Simulation summary

As measured, InRuSc2 (P4/mmm) at ambient pressure has a volume of 19.23 Å³/atom (293 K, diffraction).
Q: What does r²SCAN give for tetragonal InRuSc2 (No. 123) (1.5 GPa)?
A: The volume is 19.1 Å^3/atom.

Q: What does PET-OMat-S (machine-learned potential) give for tetragonal AlAs5Ga2In2 (No. 119) (+1.6% (001) biaxial strain, out-of-plane dimension fixed)?
A: The min. optical phonon freq. at Γ (imag. as negative) is 47.49 cm⁻¹.

Task: estimate the PET-OMAD-S (machine-learned potential) result for trigonal Al6AsP2Sb3 (No. 156) ((11-20) biaxial strain, ε = +1.5%).
Answer: strain-induced change in total energy 4.150 meV per atom and avg. in-plane stress (+ = tension) 1.746 GPa

Q: What does r²SCAN give for AlB3N2As2 (Cmm2)?
A: The E_f is 0.00 eV per atom.

When CaWO4 (I41/a) is measured, the thermal conductivity is 4.6 W/(m K) (single crystal).
Task: estimate the GGA-PBEsol result for monoclinic calcium wolframate (No. 13) (remark: doubtful: two programs disagree under PBEsol).
Answer: average κL at 300 K 3.646 W/(m·K) and lattice thermal conductivity (κxx + κyy + κzz)/3 at 300 K with one isotope per element 3.655 W/(m·K)

Q: What does PET-OMat-S (machine-learned potential) give for tetragonal CaN2Sn (No. 122) (remark: doubtful: it relaxed to a cell whose proportions differ from the given one's by over 8%; without LO-TO splitting)?
A: The maximum zone-center phonon frequency (no LO-TO splitting) is 615 cm⁻¹.

Q: What does DD-PBE0 give for trigonal BaBiI6K (No. 149)?
A: The calculated bandgap is 4.55 eV.

Task: estimate the GGA-PBEsol result for rhombohedral Mg2SeTe (No. 160).
Answer: E_f -0.99 eV per atom

When unstrained Bi2GeTe4 (R-3m) is measured, the highest zone-centre phonon is 159.8 cm⁻¹ (single crystal, 4 K, Raman scattering).
Task: estimate the r²SCAN+rVV10 result for rhombohedral Bi2GeTe4 (No. 166) (-1% strain applied along the [0001] axis) (remark: without LO-TO splitting).
Answer: maximum zone-center phonon frequency (no LO-TO splitting) 152 cm⁻¹

Q: What does r²SCAN give for trigonal C4MoSiV2 (No. 156) ((0001) biaxial strain, ε = -1.5%)?
A: The cell parameter a is 3.098 Å, the unit-cell edge length c is 10.86 Å, the density is 5.042 g/cm^3, the nearest-neighbor distance averaged over all atoms is 1.908 Å, the shortest V–neighbor distance in the first coordination shell is 1.886 Å and the first-shell V bond distance (max.) is 2.030 Å.

Task: estimate the r²SCAN result for cubic Co4RhZr (No. 216).
Answer: E_f -0.27 eV per atom

Q: What does HSE give for trigonal CdPbSnTe3 (No. 156)?
A: The min. optical phonon freq. at Γ (imag. as negative) is 23.05 cm⁻¹.